Q: What does EAM (force field) give for W3Ni2 (I4/mmm) (remark: doubtful: it relaxed to a cell whose proportions differ from the given one's by over 8%)?
A: The volume is 14.3 Å³ per atom.

Q: What does PBEsol give for Hf3ZrO8 (Amm2)?
A: The formation energy is -3.62 eV per atom.

Task: estimate the HSE06 result for In<sub>3</sub>GaSe<sub>3</sub>S (P3m1, trigonal) (ε<sub>biax</sub> = -2.4% in the (0001) plane).
Answer: theoretical band gap 1.72 eV

Q: What does PBEsol0 give for K5CuSb2 (R-3m) (+2.4% biaxial strain in the (0001) plane)?
A: The theoretical smallest direct gap is 2.121 eV.

Task: estimate the r²SCAN result for an atomically thin sheet of GeBiSbSe<sub>4</sub> (under an in-plane biaxial strain of -1.2%) (remark: doubtful).
Answer: electron affinity 5.31 eV

Q: What does PBE give for Rh2O3(II)-type indium(III) oxide?
A: The volume is 12.8 Å³ per atom.
Experiment gives In2O3 (R-3c) a volume of 12.61 Å³/atom (diffraction).

Task: estimate the SevenNet-0+D3(BJ) (machine-learned potential) result for TiSiN<sub>2</sub>O (Cc, monoclinic).
Answer: formation energy -1.77 eV per atom

Task: estimate the rev-vdW-DF2 result for orthorhombic germanium monosulfide.
Answer: density 4.176 g/cm³, mean distance to the nearest neighbour 2.461 Å, lattice constant a 10.56 Å, lattice constant b 3.685 Å, lattice constant c 4.276 Å and shortest distance from Ge to another atom 2.461 Å
Measurements on GeS (Pnma) find a density of 4.2 g/cm³ (orthorhombic, B16 type) and a = 10.494, b = 3.642, c = 4.305 Å (orthorhombic layered, single crystal, 300 K, single-crystal XRD, on the paper's own axes).